* Al1 O2 Tl1 (No. 227): PBE theoretical E_g 2.19 eV
* Cd1 Mg2 O5 Zn2 (No. 160), +1.5% uniaxial strain along [0001]: PBEsol average volume per atom 12.7 A^3/atom
* As6 Ga1 In5 (No. 115), on the lattice of In5GaSb6: r²SCAN mean nearest-neighbour distance 2.803 Å, As-site bond length averaged over the 4 nearest neighbours 2.812 Å
* Mo1 Re1 Te4, 2D slab: PBEsol heat of formation -0.06 eV per atom
* Cd1 S2 Sn1 (No. 160), -0.75% uniaxial strain along [1-100]: r²SCAN+rVV10 average volume per atom 27.0 A^3/atom
* L10 CoNi (P4/mmm), at 5 GPa: SevenNet-0 (machine-learned potential) lowest q = 0 optical phonon frequency ν_opt (minus sign if imaginary) 191.5 1/cm
* Al1 Cu1 (No. 221): LDA D(E) averaged from about 0.2 eV below to about 0.2 eV above E_F 0.300 states/eV per atom, average Fermi velocity 9.152 10⁵ m/s
* Cd1 Hg1 Se3 Zn1 (No. 156): Stillinger-Weber (force field) bulk modulus K 57 GPa
* GeSi3O8 (Pmmm), -0.5% uniaxial strain along [001]: rigid-ion Morse (force field) average volume per atom 8.6 A^3/atom
* Cd1 Pd5 Se1 (No. 123): PBE D(E) averaged from about 0.2 eV below to about 0.2 eV above E_F 0.280 states/eV per atom
* In2 S6 Zn3 (No. 156): r²SCAN+D4 theoretical E_g 0.33 eV [expt.: band gap = 2.8 eV (optical absorption)]
* Cd2 S1 Se1 (No. 166): WC heat of formation -0.51 eV per atom
* TiNbO4 (Cmmm): PBE heat of formation -2.77 eV per atom
* TaNb4N5 (C2/m): r²SCAN shortest Nb–neighbor distance in the first coordination shell 2.176 Å, distance from niobium to the furthest atom in its first coordination sphere 2.407 Å
* Ba1 O6 Sr1 Ti2 (No. 38): rigid-ion Morse (force field) (remark: doubtful) average volume per atom 12.4 A^3/atom
* SnGe2Si3N8 (Pm), +1.2% biaxial strain in the (010) plane: PBE static relative permittivity 10.4
* Bi1 In1 Se3, 2D slab, -1.6% biaxial strain in its plane: HSE06@PBE theoretical direct band gap 2.113 eV
* Ge8 S1 Se7 (No. 6): PBE average electron effective mass 0.22 m₀
* Cd1 Se2 Sn1 (No. 187), at 1.5 GPa: r²SCAN+rVV10 D(E) averaged from about 0.2 eV below to about 0.2 eV above E_F 0.254 states/eV per atom
* C1 Hf1 W1 Zr1 (No. 187), -3% uniaxial strain along [0001]: RPBE D(E) averaged from about 0.2 eV below to about 0.2 eV above E_F 0.865 states/eV per atom, total energy per atom referenced to zero strain 10.90 meV atom⁻¹, longitudinal stress in uniaxial tension (+) or compression (−) -7.265 GPa
* MoSi2-type Au2Al (I4/mmm): revPBE theoretical E_g 0.00 eV [expt.: Au2Al (phase not stated): band gap = 0 eV (metallic, no gap)]
* Cl1 P1 Sr1 (No. 107): revPBE+D3(BJ) theoretical E_g 0.00 eV
* K2 Nb1 O6 Ta1 (No. 123), +3.6% shear strain between [001] and [100]: PBE (remark: doubtful) average electron effective mass 0.39 m₀
* C4 Hf1 Ta3 (No. 12): PBE D(E) averaged from about 0.2 eV below to about 0.2 eV above E_F 0.296 states/eV per atom
* Be3HgO4 (I-42m): r²SCAN+rVV10 (remark: without LO-TO splitting) maximum zone-center phonon frequency (no LO-TO splitting) 706 1/cm
* Br2 Cr1 (No. 164): PBE+D3(BJ) theoretical E_g 0.00 eV
* cubic BaTiO3 (No. 221): PBEsol average electron effective mass 0.57 m₀ [expt.: BaTiO3 (P4mm): electron mass = 6.5 m_e (n-type)]
* Al2 C1 Th1 (No. 166): r²SCAN average volume per atom 19.6 A^3/atom
* Ge1 O8 Si2 Sn1 (No. 143), at 4 GPa: MACE-MPA-0+D3(BJ) (machine-learned potential) average volume per atom 16.7 A^3/atom
* Ca1 F4 Mg1 (No. 65), +1.2% uniaxial strain along [100]: LDA average volume per atom 13.0 A^3/atom
* SrPbSn2O6 (I-42m): SCAN theoretical direct band gap 2.196 eV
* Ge1 O6 Zr2 (No. 21): MACE-MPA-0 (machine-learned potential) (remark: without LO-TO splitting) maximum zone-center phonon frequency (no LO-TO splitting) 865 1/cm